DFT results

orthorhombic Sr2Ge | DFT (PBE) | volume: 34 Å3/atom [experiment: volume = 33.67 Å³/atom (diffraction)]
trigonal GeSSe (P3m1), isolated sheet, 2-layer stack | PBE+D3(BJ) | energy of cleavage: 0.4 J/m2
chalcopyrite-type ZnGeP2(110) surface, film thickness 3.8 Å | DFT (PBEsol) | valence band maximum below the vacuum level: 5.7 eV
Al2PAs (P3m1), (11-20) surface, 7.9 Å film | DFT (r2SCAN) (remark: doubtful: it includes the strain energy of another functional's geometry) | γ_surf: 0.8 J/m2
TaS2, Sb-for-Ta substitution in a sheet, site fraction 1/12 | DFT (PBE) | workfunction: 5.2 eV
monoclinic Zr3GeSi2N8 (Pm) | DFT (PBE) | volume: 14 Å3/atom
trigonal ordered WSe1.25Te0.75 (P3m1) | DFT (PBE) | calculated largest energy gap near the Fermi level: 0.472 eV | calculated occupied-unoccupied gap: 0.472 eV
trigonal Ga2AlBAs4(11-20) surface (P3m1), film thickness 9.6 Å | hybrid DFT (HSE06) | calculated band gap Eg: 1.5 eV
TaNbC2 (P-6m2) | DFT (PBEsol) | E_form: -0.4 eV atom⁻¹
Pd3Ni4Ge4Si (Fmm2), Co substituting for Pd (site 1 of 2), 1 in 6 | SCAN (remark: doubtful: it includes the strain energy of another functional's geometry) | ΔE_sub: 1.3 eV
monoclinic ordered TiSi0.5Ge0.5(110) surface (P2/m), film thickness 6.8 Å | PET-MAD-S 1.6 (machine-learned potential) | γ_surf: 1.4 J/m2
hexagonal Ag2BC (P-6m2) | DFT (r2SCAN) | electronic DOS in a window of about ±0.4 eV centered on the Fermi energy: 0.173 states/eV per atom